DFT-PBE run on NbP (I41md) finished: shear modulus (Hill average) = 109.2 GPa, Young's modulus (Hill average) = 274.5 GPa, elastic constant C11 = 326.4 GPa, elastic constant C12 = 151.0 GPa, elastic constant C13 = 123.0 GPa, elastic constant C33 = 263.4 GPa; vs lab value: C11 350 GPa (tetragonal non-centrosymmetric, single crystal, 77 K, ultrasound pulse-echo), C33 280 GPa (tetragonal, 1.8 K, ultrasound pulse-echo with density)